Computed values

crystal	space group	case	experimental value	functional	remark	result
In2TeSe	R3m	-	-	r²SCAN+D4	-	volume 33 Å³/atom
Zn4Si3GeN8	P1	neutral Zn vacancy (site 1 of 4), 32-atom cell, from the pure elements	-	DFT (r2SCAN)	-	formation enthalpy 5.2 eV
W2SeTe3	Pm	-	-	vdW-DF-cx	doubtful: it includes the strain energy of another functional's geometry	enthalpy of formation -0.2 eV/atom
SnSe2	-	sheet	-	PET-MAD-S 1.6+D3(BJ) (machine-learned potential)	-	average in-plane Young's modulus of the sheet 58.82 N/m
PbFCl-type SrFBr(100) surface	-	8.3 Å film	-	DFT (r2SCAN)	-	IP 6.3 eV
Pt	Fm-3m	(001) surface, 7.9 Å film	-	DFT (PBE)	-	DOS within ~0.2 eV of E_F 1.826 states/eV per atom
AuGa	-	(001) film, about 10 Å thick, with Zn for the outermost Ga	-	revPBE	-	calculated E_gap 0.0 eV
Ni3Pd	-	(111) film, about 8 Å thick, with Au for the outermost Ni	-	DFT (PBE)	-	electron work function 5.3 eV
Pt2Mo-type VNi2	Immm	(110) surface, 10.2 Å film	-	DFT (PBEsol)	-	mean NN distance 2.429 Å; z_max − z_min of the slab's atomic positions 8.079 Å; shortest interatomic distance 2.411 Å
Y2PBr2Cl	P4/mmm	-	-	DFT (PBEsol)	-	volume 28 Å³/atom
TiW(001) surface	P2_1/m	5.1 Å film	-	DFT (PBEsol)	-	calculated E_gap 0.0 eV
Si5Ge4Sn	Imm2	C substituting for Ge (next to 4 Ge), 1 in 20	-	PBE0@PBE	-	calculated maximum gap around the Fermi energy 1.164 eV; calculated E_gap (HOMO-LUMO) 1.164 eV
CdPdO2(110) surface	Pmna	5.3 Å film	-	DFT (LDA)	doubtful: it includes the strain energy of another functional's geometry	surface energy σ 1.3 J/m²
PdNiGeSi(001) surface	P2_1/m	18.0 Å film	-	DFT (PBEsol)	-	surface energy σ 1.5 J/m²
LaOBiTe2	Cmme	As substituting for Te (5-fold site), 1 in 12	-	r²SCAN+D3(BJ)-ATM	-	calculated E_gap (HOMO-LUMO) 0.045 eV
CaBi2Pb	P4/mmm	Ag substituting for Pb, 12.5% Ag	-	DFT (LDA)	-	DOS within ~0.4 eV of E_F 0.457 states/eV per atom
CoAl2O4	Fd-3m	-	CoAl2O4 (Fd-3m): band gap = 3.9 eV (powder, nanostructure, diffuse reflectance)	hybrid DFT (HSE06)	doubtful	calculated maximum gap around the Fermi energy 5.118 eV
PbCaZrTiO6	I-4	-	-	DFT (LDA)	-	enthalpy of formation -3.3 eV/atom
Sb3In2	P-3m1	-	-	DFT (PBE)	-	DOS within ~0.2 eV of E_F 0.472 states/eV per atom
BaTl2(10-10) surface	P6_3/mmc	4.5 Å film	-	DFT (LDA)	-	DOS within ~0.2 eV of E_F 1.242 states/eV per atom
Ni2GaAl2(11-20) surface	P3m1	8.0 Å film	-	DFT (PBE)	doubtful: it includes the strain energy of another functional's geometry	surface energy σ 1.5 J/m²
InGaPAs(11-20) surface	P3m1	6.2 Å film	-	HSE06@PBE	-	IP 5.8 eV
cubic SrTiO3	-	-	shear modulus = 112.8 GPa (pulse-echo ultrasonics at ambient conditions), Young's modulus = 285 GPa, C11 = 311.6 GPa (cubic perovskite, single crystal, 295 K, resonant ultrasound spectroscopy), C12 = 104 GPa (cubic perovskite, resonant ultrasound spectroscopy), C44 = 122 GPa (cubic perovskite)	DFT (r2SCAN)	-	isotropic shear modulus μ (Hill approximation) 122.2 GPa; E_Hill 301.6 GPa; C11 352.3 GPa; C12 107.7 GPa; C44 122.1 GPa
W3Ge2Si4(010) surface	C2/m	9.2 Å film	-	PW91	-	DOS within ~0.2 eV of E_F 0.564 states/eV per atom